Computed values

Q: What does PBE0 give for intermetallic GdRh$_{2}$ [Fd$\bar{3}$m]?
A: The formation energy is -0.82 eV/atom.
As measured, it has a formation enthalpy of -196.2 kJ/mol (powder, direct synthesis calorimetry).

Q: What does PBEsol give for aluminum chloride [C2/m]?
A: The formation energy is -1.61 eV/atom.
When it is measured, the formation enthalpy is -705.5 kJ/mol, or -1.828 eV/atom (298 K, Kubaschewski thermochemical tables).

Q: What does AM05 give for tetragonal Heusler SnFeRh$_{2}$?
A: The formation energy is -0.28 eV/atom.

Task: estimate the r²SCAN result for wurtz-stannite CdLi$_{2}$GeS$_{4}$.
Answer: formation energy -1.00 eV/atom

Q: What does rev-vdW-DF2 give for D022 TaAl3 [I4/mmm]?
A: The formation energy is -0.32 eV/atom.
When it is measured, the formation enthalpy is -26.1 kcal/mol (298 K).

Q: What does r2SCAN+D3 give for defect chalcopyrite mercury gallium selenide [I$\bar{4}$]?
A: The formation energy is -0.60 eV/atom.

Task: estimate the r²SCAN result for AuCu3-type In$_{3}$Yb.
Answer: formation energy -0.49 eV/atom

Task: estimate the LDA result for eta′-Sn$_{5}$Cu$_{6}$.
Answer: formation energy -0.04 eV/atom
Measurements on Sn5Cu6 (C2/c) find a formation enthalpy of -77.4 kJ/mol (η', 298 K).

Task: estimate the BEEF-vdW result for orthorhombic barium iodide [Pnma].
Answer: formation energy -1.88 eV/atom
In experiments on it, the formation enthalpy is -602 kJ/mol (298 K).

Q: What does vdW-DF-cx give for strontium peroxide [I4/mmm]?
A: The formation energy is -2.06 eV/atom.
In the lab, it shows a formation enthalpy of -640 kJ/mol (298 K).

Task: estimate the r2SCAN+D4 result for orthorhombic gadolinium manganite.
Answer: formation energy -3.03 eV/atom

Task: estimate the PBE result for HoPt3 [Pm-3m].
Answer: formation energy -1.03 eV/atom

Task: estimate the r²SCAN result for indium hydroxide [R$\bar{3}$].
Answer: formation energy -1.38 eV/atom
In the lab, In(OH)3 (Im-3) shows a formation enthalpy of -895 kJ/mol (298 K).

Q: What does optB86b-vdW give for indium(I) iodide [Cmcm]?
A: The formation energy is -0.49 eV/atom.
In the lab, it shows a formation enthalpy of -27.8 kcal/mol (298 K).

Q: What does optB88-vdW give for cobalt diphosphide [P2$_{1}$/c]?
A: The formation energy is -0.55 eV/atom.

Task: estimate the HSEsol result for ferroelectric LiTaO3 [R3c].
Answer: formation energy -2.86 eV/atom
As measured, LiTaO3 (R3c) has a formation enthalpy of -1419.2 kJ/mol (hexagonal, 298 K).

Task: estimate the BLYP result for barium gallium selenide (Ba$_{2}$GaSe$_{4}$) [P2$_{1}$/c].
Answer: formation energy -1.49 eV/atom

Q: What does PBEsol give for iron(II) bromide [P$\bar{3}$m1]?
A: The formation energy is -0.38 eV/atom.
Measurements on FeBr2 (P-3m1) find a formation enthalpy of -59.6 kcal/mol.

Q: What does HSE06, corrected for spin-orbit coupling give for rhenium trichloride [R$\bar{3}$m] (remark: it relaxed far from the starting structure)?
A: The formation energy is -0.74 eV/atom.
As measured, it has a formation enthalpy of -264 kJ/mol (298 K).

Q: What does r2SCAN+D3 give for low-barium disilicate?
A: The formation energy is -3.21 eV/atom.
Measurements on it find a formation enthalpy of -2553.1 kJ/mol (298 K).

Q: What does PBEsol give for skutterudite Fe$_{4}$CeP$_{12}$?
A: The formation energy is -0.79 eV/atom.

Q: What does BLYP give for barite-type barium chromate?
A: The formation energy is -2.59 eV/atom.
In the lab, BaCrO4 (Pnma) shows a formation enthalpy of -2.4978 eV/atom (298 K).

Task: estimate the HSE06+D3 result for post-perovskite PtCaO$_{3}$.
Answer: formation energy -1.69 eV/atom

Q: What does PBEsol give for barium bismuth indium sulfide (Ba$_{2}$BiInS$_{5}$) [Cmc2$_{1}$]?
A: The formation energy is -1.30 eV/atom.